First-principles data

crystal  symmetry  experimental value  theory  result
Cu₃Ta₇O₁₉  P6₃/m, No. 176  -  r2SCAN  D_calc 8.61 g/cm3
NaHoPd₆O₈  Pm3̄, No. 200  -  r2SCAN  shortest Pd–O bond length 2.03 Å; shortest Ho–O bond length 2.39 Å; shortest Na–O bond length 2.59 Å
LaRh₂As₂  I4/mmm, No. 139  -  r2SCAN  interband ε2 at 0.5 eV 61; interband ε2 at 0.75 eV 43; interband ε2 at 1 eV 31; interband ε2 at 1.25 eV 25; interband ε2 at 1.5 eV 20; interband ε2 at 2 eV 15
CaLa₂Zn₄Si₄  Immm, No. 71  -  r2SCAN  interband ε2 at 3 eV 17; interband ε2 at 5 eV 8.3
La₃Pd₇B₂  R3̄m, No. 166  -  r2SCAN  number of 2p electrons per boron atom in filled states 2.4; occupied B 2p band center relative to the Fermi level -4.36 eV
AcCrO₄F  C2/m, No. 12  -  r2SCAN  volume 18.5 Å³/atom
NiTh₅Se₄  I4/m, No. 87  -  r2SCAN+rVV10  wavelength of the dip in R(λ) 430 nm; reflectance at the dip 27 %
Sr₃SbI₃  Pm3̄m, No. 221  -  r2SCAN with spin–orbit coupling  r2SCAN band gap with spin-orbit coupling 1.43 eV
La₄BiNSe₂  Cmcm, No. 63  -  r2SCAN+rVV10  interband ε2 at 3 eV 8.3; interband ε2 at 5 eV 6.7
MnSb₃(PO₄)₆  P1, No. 1  -  r2SCAN+U  number of 3p electrons per phosphorus atom in filled states 1.0; band center ε_3p − E_VBM of occupied P states -6.45 eV; number of 2p electrons per oxygen atom in filled states 5.0; band center ε_2p − E_VBM of occupied O states -4.09 eV
Ba₂PbB₆O₁₂  R3̄c, No. 167  -  r2SCAN  energy above the ground-state hull 9 meV/atom; cohesion energy 6.40 eV per atom; D_calc 4.36 g/cm3; formation energy per atom including spin-orbit coupling -2.668 eV per atom
CsPtOsO₆  Imma, No. 74  -  r2SCAN  Js 0.046 T; spin polarisation at the Fermi level -22 %
Sn4SeS3  Pmn21  SnS0.75Se0.25 (alloy, orthorhombic, Pnma): smallest direct gap = 1.2 eV (film, UV-Vis transmission)  HSE06  theoretical direct gap Eg^dir 0.77 eV; theoretical band gap with SOC 0.76 eV; theoretical lowest direct bandgap including spin-orbit interaction 0.76 eV
C₂H₆S₂  P2₁/c, No. 14  -  HSE06  theoretical direct gap Eg^dir 4.92 eV; theoretical band gap with SOC 4.88 eV
Mg₃Ir₄Ge₄  Immm, No. 71  -  r2SCAN  ratio of absorption cross-section to particle volume for a small sphere suspended in water at wavelengths of 400 to 700 nm 14 μm²/μm³; ratio of absorption cross-section to particle volume for a small sphere suspended in water at wavelengths of 700 to 1350 nm 5.5 μm²/μm³
Mn₂CrTiTe₆  R3, No. 146  -  r2SCAN+rVV10  shortest Cr–Te bond length 2.75 Å; shortest Mn–Te bond length 2.76 Å; shortest Ti–Te bond length 2.78 Å
Mo₂N₃  Cm, No. 8  -  r2SCAN  enthalpy of formation -0.50 eV per atom
Y₂FeGa₈  P4/mmm, No. 123  -  r2SCAN  logarithmic derivative of the magnetic moment with respect to volume 1.58; bulk modulus (K) 78.7 GPa
NaSrVO₄  P2₁/c, No. 14  -  r2SCAN with spin–orbit coupling  magnitude of the valence-band spin splitting 0.00 meV; spin-splitting parameter α of the valence band 0.00 eV Å; SOC-induced conduction-band spin splitting 0.00 meV; spin-splitting coefficient α for conduction electrons 0.00 eV Å
Ca₃PbF₂  Cmcm, No. 63  -  r2SCAN shifted to the HSE06 gap  long-wavelength refractive index 3.31; clamped-ion dielectric permittivity ε(∞) 10.9; RI at 589 nm 3.26; long-wavelength refractive-index anisotropy 0.597; birefringence (λ = 589 nm) 1.586; direct absorption onset at α = 1 μm⁻¹ 1.32 eV
Tl₃Nd₂TbTe₆  C2/m, No. 12  -  r2SCAN+rVV10 shifted to the HSE06 gap  long-wavelength refractive index 3.01; clamped-ion dielectric permittivity ε(∞) 9.05; RI at 589 nm 3.56; long-wavelength refractive-index anisotropy 0.029; birefringence (λ = 589 nm) 0.023; direct absorption onset at α = 1 μm⁻¹ 2.20 eV
KCr₅O₈  C2/m, No. 12  -  HSE06  theoretical Eg 4.27 eV
Sr3FeScO6  R-3c  -  r2SCAN+U shifted to the HSE06 gap  RI at 589 nm (polarization ⊥ c) 1.97; real part of the refractive index for E ∥ c at 589 nm 2.09
Ti2Ni2Cu2InAl  P-4m2  -  r2SCAN  average Bader volume per Ti atom 10.1 Å³; average Bader volume per Ni atom 16.6 Å³; average Bader volume per Cu atom 15.3 Å³; average Bader volume per In atom 17.5 Å³; average Bader volume per Al atom 7.6 Å³
Pd₅Ge₂  C2/c, No. 15  -  r2SCAN  reflectance at 450 nm 49 %; reflectance at 550 nm 53 %; reflectance at 633 nm 56 %; reflectance at 650 nm 56 %
Bi₆Ti₃TeO₁₈  P1, No. 1  -  r2SCAN  shortest Ti–O bond length 1.73 Å; shortest Te–O bond length 1.89 Å; shortest Bi–O bond length 2.19 Å
Ra(H₂S)(SH)₂  Pmc2₁, No. 26  -  r2SCAN+rVV10  theoretical Eg 4.08 eV
ZrIrIn  P6̄2m, No. 189  -  r2SCAN  number of 5p electrons per indium atom in filled states 2.3; occupied In 5p band center relative to the Fermi level -3.06 eV
Mn(O₂)F₄  P1̄, No. 2  -  r2SCAN  mean atomic spin moment of manganese including its induced spin density 4.98 μ_B
MoO₂(OH)₂·H₂O  Pc, No. 7  -  r2SCAN+rVV10  valence band DOS mass 10 m_0; Nv at 300 K 8.1e+20 per cm³; energy separation between the two highest valence bands 0.00 eV
Pt₂InTe₃  P3̄m1, No. 164  -  r2SCAN+rVV10  L* (CIELAB colour) 80; CIE a* -1; color parameter b* 0.00; C* 1
Ga₂₇As₂₅N₂  P1, No. 1  -  r2SCAN shifted to the HSE06 gap  theoretical absorption onset relative to the band gap 0.13 eV; direct absorption onset at α = 10 μm⁻¹ 2.34 eV; direct-transition absorption coefficient α(589 nm) 5.4 per μm; ideal solar conversion efficiency of a 0.5 micron thick PV cell without phonon-assisted absorption 25.1 %